DFT results

| Formula | Symmetry | Theory | Cell volume per atom [Å³/atom] | experimental value |
|---|---|---|---|---|
| CsUTe2Cl | P21/m | r2SCAN+rVV10 | 39 | - |
| Sr3CrN4 | Pbca, #61 | DFT (r2SCAN) | 17 | volume 17.02 Å³/atom (293 K, diffraction) |
| Rb2AgSn3S8 | R3m, #160 | r2SCAN+rVV10 | 28 | - |
| CrMnCoSi | F-43m, #216 | DFT (r2SCAN) | 11 | - |
| ZrPdAg | I4mm, #107 | DFT (r2SCAN) | 18 | - |
| Y3Ag2In4 | C2/m, #12 | DFT (r2SCAN) | 24 | - |
| Cs2KPmCl6 | P21/c, #14 | r2SCAN+rVV10 | 35 | - |
| K2Cu(C2O4)2·4H2O | P21/c, #14 | r2SCAN+rVV10 | 10 | - |
| SrLa5P6 | C2/m | r2SCAN+rVV10 | 28 | - |
| RbMgBr3 | P63/mmc, #194 | r2SCAN+rVV10 | 30 | - |
| CrMn5Co2 | I4/mmm, #139 | DFT (r2SCAN) | 13 | - |
| Rb6ZrF12 | R-3, #148 | DFT (r2SCAN) | 22 | - |
| Na2TlFeF6 | R3, #146 | r2SCAN+U | 15 | - |
| Y4AgGa3 | P4/mmm, #123 | DFT (r2SCAN) | 23 | - |
| Cs2CeTa2O7 | C2/m, #12 | r2SCAN+U | 16 | - |
| Ag2TeS3 | Cmc21, #36 | r2SCAN+rVV10 | 25 | Ag2TeS3 (Cc): volume 22.90 Å³/atom (diffraction) |
| Mg2Rh4Si3 | Cmce, #64 | DFT (r2SCAN) | 15 | - |
| Ca4CuAuN2 | Amm2, #38 | DFT (r2SCAN) | 19 | - |
| Ga2(HPO3)3·4H2O | P21, #4 | DFT (r2SCAN) | 10 | volume 10.00 Å³/atom (293 K, diffraction) |
| C13H14N4OS | P21, #4 | r2SCAN+rVV10 | 9 | - |
| NiRh4Ir2Pt2 | C2/m, #12 | DFT (r2SCAN) | 14 | - |
| C26H26N2O3S | P1, #1 | r2SCAN+rVV10 | 9 | - |
| LiSr2PuO6 | P21/c, #14 | r2SCAN+U | 14 | - |
| Sr3Mg3Al8 | Immm, #71 | DFT (r2SCAN) | 24 | - |